Calculated properties

CuInMgTe₃ (#8) | hybrid DFT (HSE06) | lattice thermal conductivity along the a axis at 300 K from the Boltzmann transport equation with HSE06: 5.00 W/m-K | bb component of the lattice thermal conductivity tensor at 300 K (BTE with HSE06 force constants): 6.91 W/m-K | κL along c at 300 K (HSE06, phonon BTE): 4.90 W/m-K | Λ at κ_cum/κL = 0.5 (HSE06 phonon BTE, 300 K): 106.1 nm | mean phonon thermal conductivity κph at 300 K for isotopically pure material (Boltzmann transport, HSE06): 5.76 W/m-K | four-phonon scattering fraction for heat-carrying phonons at 300 K (BTE, HSE06): 17.0 %
Au2O3 (Fdd2) | r²SCAN, static, by perturbation theory | maximum static nonlinear optical coefficient d over all directions for parallel polarisations: 12.78 pm/V | static Kurtz–Perry coefficient dKP: 7.07 pm/V
Ag₇Ga₃Li₂ (#139) | DFT (r2SCAN) | B0: 85 GPa
B₄TaTm(010) surface (#55) | DFT (r2SCAN) | surface formation energy: 2.8 J/m2
AgP₂ (#14) | hybrid DFT (HSE06) | volume: 19 Å^3/atom [experiment: volume 18.76 Å³/atom (diffraction)]
Al₅Mn₄Ru (#83) | DFT (r2SCAN) | magnetic moment per atom: 0.0 μB/atom
AgAlO₂ (#194) | hybrid DFT (HSE06) | maximum phonon frequency ω_max at Γ (HSE06, no NAC): 819 cm^-1 | HSE06-calculated scattering efficiency S of the strongest Raman band above 50 cm⁻¹: 234.7 10⁻⁹ per cm and steradian | total Raman scattering efficiency above 50 cm⁻¹ (HSE06, LO modes excluded): 253.9 10⁻⁹ per cm and steradian | strongest-peak-to-total Raman area ratio A_peak/A_total (HSE06): 92 % | frequency of the highest-intensity Raman-active mode at the HSE06 level: 716 cm^-1 [experiment: AgAlO2 (3-layer polytype, R-3m): highest zone-centre phonon 711 cm⁻¹ (powder, Raman)]
Co₂Ga₄Tc (#123) | r²SCAN+DMFT at 600 K with a fixed double counting, paramagnetic, with an assumed rate for phonons (remark: with mostly assumed scattering) | DMFT-calculated specific electrical resistance at 600 K: 44 μΩ-cm | thermopower at 600 K from DMFT: -34.5 μV K⁻¹
SSe₂Zn₃ (#9) | DFT (r2SCAN) | G: 32 GPa | E: 83 GPa
ordered ScSe₀.₈S₀.₂ (#166) | DFT (r2SCAN) | G: 49 GPa | E: 125 GPa
ZnBeSe2 (I-42d) | DFT (r2SCAN) | volume: 20 Å^3/atom
Fe₃Si₅Tb₂ (#128) | DFT (r2SCAN) | G: 107 GPa | E: 256 GPa
BeO₄Y₂ (#62) | DFT (PBEsol) | volume: 13 Å^3/atom [experiment: volume 12.98 Å³/atom (diffraction)]
Be₂Te₃Zn (#9) | DD-r²SCANH with spin-orbit coupling | difference between the lowest direct and fundamental band gaps (E_dir − Eg) in DD-r2SCANH: 0.45 eV
IrLa₂O₆ (#19) | DFT (r2SCAN) | formation energy: -2.5 eV per atom
I₄KNbO (#5) | a calculation of effective masses (r²SCAN on HSE06's structure, without spin-orbit coupling) | splitting between the spin-up and spin-down conduction band minima: 0.00 eV | energy separation to the next conduction band at the CBM: 1.37 eV | minimum splitting between the top two valence bands near the VBM: 0.13 eV | lowest hole effective mass in any crystal direction: 0.61 m_e | maximum eigenvalue of the hole effective-mass tensor: 32.53 m_e | energy separation between the VBM and the opposite-spin valence band edge: 0.00 eV